Calculated properties

alpha-krypton difluoride in I4/mmm, no. 139 by r2SCAN+rVV10 -> formation energy from the elements -0.15 eV per atom [measured: KrF2 (solid): formation enthalpy = 18.8 kJ/mol, or 0.0649 eV/atom (298 K)]
CuO in Pbcm by r2SCAN+U+rVV10 -> formation energy from the elements -0.79 eV per atom [measured: CuO (tenorite, C2/c): formation enthalpy = -157.3 kJ/mol (298 K)]
PdNi in P-6m2, no. 187 by PBEsol+DMFT at 600 K with a fixed double counting -> magnetic-ion contribution to the states at the poorer edge of the DMFT gap (0 if there is no gap or a wide band sets it) 0.00 %
Hf4La3N3 in P21/c, no. 14 by DFT (r2SCAN) -> formation energy from the elements -1.11 eV per atom
AlV8N9 in R-3m by DFT (r2SCAN) -> mass density 6.12 g/cm^3, formation energy ΔEcp relative to the most competing phases 33 meV/atom, energy of cohesion 6.02 eV per atom, DOS at the Fermi level 0.11 per eV per atom
Ta3Te in P4/nmm by DFT (r2SCAN) -> G 27 GPa, modulus of elasticity in tension 72 GPa
Zr2YSe in P4/nmm, no. 129, treated as non-magnetic by DFT (r2SCAN) -> G 44.4 GPa, modulus of elasticity in tension 113 GPa
zircon-type yttrium orthovanadate by r2SCAN+rVV10 -> average volume per atom 13.2 Å3/atom [measured: volume = 13.28 Å³/atom (diffraction)]
Sc2Pd3S6 in Im-3m, no. 229 by rev-vdW-DF2 -> formation energy from the elements -1.08 eV per atom
Al2ZnSiN4 in Pmn21, no. 31 by DFT (r2SCAN) -> average volume per atom 10.3 Å3/atom
ε-indium monoselenide by r2SCAN+rVV10 -> mass density 5.47 g/cm^3, formation energy ΔEcp relative to the most competing phases -42 meV/atom, energy of cohesion 3.33 eV per atom [measured: InSe (phase not stated): density = 5.55 g/cm³]
Cr2GeO5 in P-1, no. 2 by r2SCAN+U+rVV10 -> average volume per atom 9.8 Å3/atom
Tl2MgSnTe4 in P2/m by r2SCAN+rVV10 -> magnetic moment 0.00 μB/atom
Mn2InTiTe5 in P3 by r2SCAN+rVV10 -> magnetic moment 0.00 μB/atom
IrOsNb in I41/amd, no. 141 by DFT (r2SCAN) -> B0 311 GPa
AlTaFe2 in P3m1, no. 156, (01-11) face by DFT (r2SCAN) -> surface energy γ 2.54 J/m2
WNaSi2 in C2/m, no. 12 by DFT (r2SCAN) -> average volume per atom 19.5 Å3/atom
CoSbO3 in Pbcm, no. 57 by r2SCAN+U+rVV10 -> average volume per atom 12.0 Å3/atom
GaNbMoO7 in P3m1 by r2SCAN+rVV10 -> mass density 4.19 g/cm^3, formation energy ΔEcp relative to the most competing phases 209 meV/atom, energy of cohesion 5.78 eV per atom
C11b Al2Fe, (001) face by DFT (r2SCAN) -> surface energy γ 1.60 J/m2
lanthanum heptatantalate in P-6c2, no. 188 by DFT (r2SCAN) -> G 36 GPa, modulus of elasticity in tension 103 GPa
BiPb2NaTeSe3 in Pmmm, no. 47 by r2SCAN+rVV10 -> mass density 7.34 g/cm^3, formation energy ΔEcp relative to the most competing phases 89 meV/atom, energy of cohesion 3.19 eV per atom, DOS at the Fermi level 0.04 per eV per atom
TcRuCa2O6 in P21/c, no. 14, (001) face by DFT (r2SCAN) -> work function φ 4.40 eV
RuCa3O5 in P-1, no. 2 by DFT (r2SCAN) -> average volume per atom 13.0 Å3/atom
Ga3FeO6 in P-6m2, no. 187 by r2SCAN+rVV10 -> G 73 GPa, modulus of elasticity in tension 197 GPa
Ag2Hg2GeO5 in C2 by r2SCAN+rVV10 -> magnetic moment 0.00 μB/atom
LiMgHfNbO6 in R3 by DFT (r2SCAN) -> B0 125 GPa
PbF2 in I41/amd by DFT (r2SCAN) -> formation energy from the elements -2.44 eV per atom [measured: PbF2 (phase not stated): formation enthalpy = -158.5 kcal/mol, or -2.291 eV/atom (single crystal, 298 K)]
Cu3Zn3In in P4/nmm by DFT (r2SCAN) -> formation energy from the elements -0.08 eV per atom
VTi4N4 in I4/m, no. 87 by DFT (r2SCAN) -> highest magnetic moment on any atom 1.22 μB, μ0M 0.17 T, absolute value of the spin polarization at EF 36 %, energy change from FM to the most stable non-FM ordering 31 meV per magnetic atom
Cd4P2IBr in I-42m, no. 121 by r2SCAN+rVV10 -> magnetic moment 0.00 μB/atom
Ti5Si2O in Cmcm by DFT (r2SCAN) -> magnetic moment 0.00 μB/atom